Compound	Space group	System	experiment	Functional	Remark	Result
calcite (calcium carbonate)	-	-	volume = 12.27 Å³/atom (diffraction)	r2SCAN+rVV10	-	volume per atom 12.1 Å³ per atom
Zr4N5	C2/m	(31-2) surface	-	r2SCAN meta-GGA	on (31−2), C next to Zr, H to N and Zr	r2SCAN activation energy for CH$_4$ dissociation from the gas phase 0.81 eV; r2SCAN activation energy for dissociation of adsorbed CH$_4$ 0.96 eV; r2SCAN transition-state energy for CH$_4$ dissociation 0.81 eV